Computed values

W2Nb2SSe7 (#156); PET-OMAD-S (machine-learned potential) (remark: doubtful: it includes the strain energy of another functional's geometry); ΔH_f -0.75 eV/atom
SrMgOS (#160); DFT (PBEsol); ΔH_f -2.08 eV/atom
LaLuAl2O6 (#121); r2SCAN meta-GGA (remark: doubtful: it includes the strain energy of another functional's geometry); ΔH_f -3.65 eV/atom
ZrVS4 (#164); r2SCAN meta-GGA (remark: doubtful: it includes the strain energy of another functional's geometry); ΔH_f -1.33 eV/atom
Pb2SbI (#156); DFT (PBEsol); ΔH_f -0.28 eV/atom
SmCrSb3 (Pbcm); DFT (PBE); ΔH_f -0.45 eV/atom
Ti7CrN8 (P-3m1); DFT (PBEsol); ΔH_f -1.58 eV/atom
Mg5ZnO6 (Cmmm); BLYP (remark: doubtful: it includes the strain energy of another functional's geometry); ΔH_f -2.70 eV/atom
NbTi3O8 (C222); DFT (PBE) (remark: doubtful: it includes the strain energy of another functional's geometry); ΔH_f -2.91 eV/atom
Ga3AlN3As (#160); DFT (PBEsol); ΔH_f -0.45 eV/atom
Al3PAs2 (#156); DFT (PBEsol); ΔH_f -0.47 eV/atom
Si3GeSn2 (Imm2); DFT (PBE) (remark: doubtful: it includes the strain energy of another functional's geometry); ΔH_f 0.13 eV/atom
BaSrHfNbO6 (#47); DFT-LDA (remark: doubtful: it includes the strain energy of another functional's geometry); ΔH_f -3.45 eV/atom
CuFeCl4 (#65); DFT (PBE) (remark: doubtful: it includes the strain energy of another functional's geometry); ΔH_f -0.63 eV/atom
MoSi2-type CuZr2; rev-vdW-DF2 (remark: doubtful: it includes the strain energy of another functional's geometry); ΔH_f -0.15 eV/atom; vs measured: formation enthalpy -32.85 kJ/mol (high-temperature calorimetry)
IrCuAl5 (#8); DFT (PBEsol); ΔH_f -0.32 eV/atom
In5N2Sb3 (#160); PET-OMat-S (machine-learned potential); ΔH_f 0.27 eV/atom
Pb2NbSnO6 (#25); DFT (PBE); ΔH_f -1.68 eV/atom
MnFePdNi5 (Pmm2); DFT (PBEsol); ΔH_f -0.08 eV/atom
SnSiO4 (#109); DFT-LDA (remark: doubtful: it includes the strain energy of another functional's geometry); ΔH_f -2.43 eV/atom
SnSSe (P3m1); DFT-LDA; ΔH_f -0.46 eV/atom
MoZrN2 (#123); vdW-DF-C09 (remark: doubtful: it includes the strain energy of another functional's geometry); ΔH_f -1.37 eV/atom
W3TaGeSi7 (#44); r2SCAN meta-GGA (remark: doubtful: it includes the strain energy of another functional's geometry); ΔH_f -0.26 eV/atom
TaRhCu2 (#123); DFT (PBEsol); ΔH_f -0.01 eV/atom